Sn₄Zn₂Li₃ in P6₃/mmc, #194 | r²SCAN | formation energy from the elements -0.28 eV per atom
CaGe₃Te₄ in R3m, #160 | r2SCAN+rVV10 | formation energy from the elements -0.48 eV per atom
BeTi₂Mg₃B₁₂ in P6mm, #183 | r²SCAN | formation energy from the elements -0.42 eV per atom
ZnAl2As2Te in Cmc21 | r2SCAN+rVV10 | formation energy from the elements -0.54 eV per atom
YB in R3̄m, #166 | r2SCAN+rVV10 | formation energy from the elements -0.44 eV per atom
Nb₃TeI₇ in P6₃mc, #186 | r2SCAN+D4 | formation energy from the elements -0.68 eV per atom
Mo₆TiZn₄N₁₂ in P312, #149 | r2SCANh | formation energy from the elements -0.58 eV per atom
huttonite (ThSiO₄) | r²SCAN | formation energy from the elements -3.62 eV per atom; vs observed: formation enthalpy = -2111 kJ/mol (by oxide melt solution calorimetry)
InIr₂P in Pmmn, #59 | r²SCAN | formation energy from the elements -0.49 eV per atom
PbBi4Ta2O11Te in P2/c | r²SCAN | formation energy from the elements -1.91 eV per atom
Mg3Zr2 in I4/mmm | r²SCAN | formation energy from the elements -0.02 eV per atom
GeRuO4 in Cmmm | r²SCAN | formation energy from the elements -1.45 eV per atom
Sr4La4Al6WSiO24 in Cmmm | r²SCAN | formation energy from the elements -3.35 eV per atom
Sn₃Ca₂SrN₆ in P3̄m1, #164 | r2SCAN+rVV10 | formation energy from the elements -0.63 eV per atom
Sc₂Te₃ in Immm, #71 | HSE06+D3 | formation energy from the elements -1.41 eV per atom
Co₂ZrH₄ in Fd3̄m, #227 | r²SCAN | formation energy from the elements -0.12 eV per atom
Al₃Ta₃C in Fd3̄m, #227 | r²SCAN | formation energy from the elements -0.46 eV per atom
NF₃ in P2₁3, #198 | rev-vdW-DF2 | formation energy from the elements -0.53 eV per atom
GaInSe₃ in P6₁, #169 | r2SCAN+rVV10 | formation energy from the elements -0.69 eV per atom
ScTlS₂ in P6₃/mmc, #194 | r²SCAN | formation energy from the elements -1.59 eV per atom
zincblende InP in F4̄3m, #216 | r2SCANh | formation energy from the elements -0.41 eV per atom; vs observed: formation enthalpy = -75 kJ/mol, or -0.39 eV/atom (298 K, thermochemical tables)
CaB₄ in Pnma, #62 | r2SCANh | formation energy from the elements -0.38 eV per atom
AuPt₂HfLi₂ in P4/mmm, #123 | r²SCAN | formation energy from the elements -0.85 eV per atom
ordered InI₀.₅Cl₀.₅ in I4̄m2, #119 | r2SCAN+rVV10 | formation energy from the elements -0.74 eV per atom